GW (G₀W₀@PBE) gives ordered Ge0.5Si0.5C [No. 156] a calculated smallest direct gap of 4.785 eV.

r2SCAN+rVV10 gives MoSSe [No. 164] a cell volume per atom of 19.5 Å3/atom.

PBEsol predicts that ilmenite-type magnesium metastannate [No. 148] (at 3 GPa) has a calculated VBM–CBM gap of 2.82 eV. As measured, MgSnO3 (phase not stated) has an optical gap of 3.38 eV (film, direct allowed, spray-deposited from 1:1 Mg:Sn solution, annealed at 500 C, Tauc plot).

PET-OMat-S (machine-learned potential) predicts that KSbN2O8 [No. 148] has a min. optical phonon freq. at Γ (imag. as negative) of -41.18 1/cm.

GLLB-SC predicts that Sn2HfS6 [No. 164] has a directionally averaged hole effective mass (harmonic mean) of 1.192 m₀.

PBEsol gives CsOs2O6 [Fd-3m] an E_form of -1.28 eV atom⁻¹.

HSE06@PBE gives rutile magnesium fluoride [No. 136] ((001) in-plane biaxial strain of -3.6%, no out-of-plane cell relaxation) a calculated smallest direct gap of 9.806 eV. When unstrained MgF2 (P42/mnm) is measured, the band gap is 12.4 eV (reflectance).

r²SCAN gives fcc iridium [No. 225] an elastic constant C44 of 276.9 GPa, a Poisson's ratio (Hill) of 0.239, an aggregate compressional wave velocity V_P of 5.592 km/s, a transverse elastic wave velocity in the polycrystal of 3.276 km/s and a Debye temperature derived from elastic moduli of 445.5 K. In experiments on it, the C44 is 256 GPa (single crystal, 300 K), the Poisson's ratio is 0.26, the longitudinal speed of sound is 5.38 km/s (298 K), the transverse speed of sound is 3050 m/s, or 3.05 km/s (fcc) and the Debye temperature is 430 K (fcc, mean value).

PBEsol predicts that ordered YSc0.5Ga0.5N2 [No. 160] has an electron band mass of 0.29 m₀.

PBE predicts that ordered Sn0.625Si0.375 [No. 156] (at 2 GPa) has an electronic DOS in a window of about ±0.2 eV centered on the Fermi energy of 0.170 states/eV per atom.

MACE-MPA-0 (machine-learned potential) gives MgAl2NbO6 [No. 155] a min. optical phonon freq. at Γ (imag. as negative) of -260.6 1/cm.

LDA gives PbGe [F-43m] (at 4 GPa) a cell volume per atom of 28.5 Å3/atom.